Simulation summary

DFT (PBEsol) predicts that ZrIr2In (space group Fm-3m) has a volume of 16.9 Å³/atom.
OFR2 gives Ti₂RhPtPb₂ (space group P-6m2, no. 187) a density of electronic states g(E) within roughly 0.2 eV on either side of the Fermi level of 0.724 states/eV per atom.
hybrid DFT (HSE06) gives LiVPd2 (space group P4/mmm) a density of electronic states g(E) within roughly 0.2 eV on either side of the Fermi level of 0.615 states/eV per atom and a Fermi-surface average of v_F of 4.783 10⁵ m/s.
PET-OMat-S (machine-learned potential) gives FeCoSn₂Si₂ (space group C2, no. 5) a heat of formation of 0.01 eV atom⁻¹.
DFT (PBEsol) gives ordered Ta₀.₅Nb₀.₅Bi (space group Pmm2, no. 25) a volume of 22.4 Å³/atom.
When In3P2Sb (alloy, F-43m) is measured, the highest zone-centre phonon is 295 cm⁻¹ (film, room-temperature Raman scattering). DFT (PBEsol) gives In₃P₂Sb (space group I-4m2, no. 119) (1 GPa) (remark: without LO-TO splitting) a highest-frequency Γ mode without LO–TO splitting of 305 cm-1.
rev-vdW-DF2 gives ordered Ga₀.₅Al₀.₅P₀.₇₅Sb₀.₂₅ (space group R3m, no. 160) (fixed Ga₂Al₂P₃As cell) a density of electronic states g(E) within roughly 0.2 eV on either side of the Fermi level of 0.031 states/eV per atom.
DFT (r2SCAN) gives HfZr2SiC4 (space group P3m1) (remark: doubtful) a lattice thermal conductivity parallel to c (300 K) of 11.96 W m-1 K-1.
hybrid DFT (HSE06) gives Cu₃Al₅ (space group Cmm2, no. 35) (remark: doubtful: it includes the strain energy of another functional's geometry) a heat of formation of -0.07 eV atom⁻¹.
PET-OMat-S (machine-learned potential) predicts that Lu₄Al₃N₇ (space group R3m, no. 160) has a bulk elastic modulus of 195 GPa.
DFT (r2SCAN) gives V₅Pb (space group Cmmm, no. 65) a density of 8.614 g/cc, an average nearest-neighbor distance ⟨d_NN⟩ of 2.549 angstrom, a unit-cell edge length a of 4.404 angstrom, a b-axis lattice constant of 12.51 angstrom, a c lattice constant of 3.232 angstrom and an average Pb-site bond length (14 nearest neighbors) of 2.908 angstrom.
rVV10 gives HfZr₂S₂Se₂Te₂ (space group Cm, no. 8) a lowest zone-center optical phonon frequency (negative if imaginary) of 47.88 cm-1.